[LDA] C6Cl2N2S4 (P2_1/c): effective mass of electrons = 1.70 m₀
[r2SCAN+D3(BJ)-ATM] C28H22O2S4 (P21/c), at 3 GPa: volume per atom = 9.2 Å^3/atom; vs experiment: C28H22O2S4 (P21/c) at ambient pressure: volume 10.96 Å³/atom (173 K, diffraction)
[EAM (force field)] Pt3Co3Fe (R3m): Hill-averaged shear modulus GH = 58.96 GPa, Hill-averaged Young's modulus = 161.4 GPa, C11 = 315.5 GPa, C12 = 172.8 GPa, C13 = 142.9 GPa, C33 = 306.3 GPa
[PBEsol] trirutile lithium hexafluorotitanate, +2.4% equibiaxial strain in (100): volume per atom = 10.9 Å^3/atom; vs experiment: unstrained Li2TiF6 (P42/mnm): volume 10.64 Å³/atom (diffraction)